Calculated properties

Calculations on HfTa$_2$CN$_2$ (P3m1, #156) with DFT (PBEsol) (remark: without LO-TO splitting) yield a highest-frequency Γ mode without LO–TO splitting of 652 cm^-1.
With DFT (PBEsol), we obtain for hcp scandium (remark: without LO-TO splitting) a highest-frequency Γ mode without LO–TO splitting of 236 cm^-1. In experiments on it, the highest zone-centre phonon is 230.5 cm⁻¹ (inelastic neutron scattering).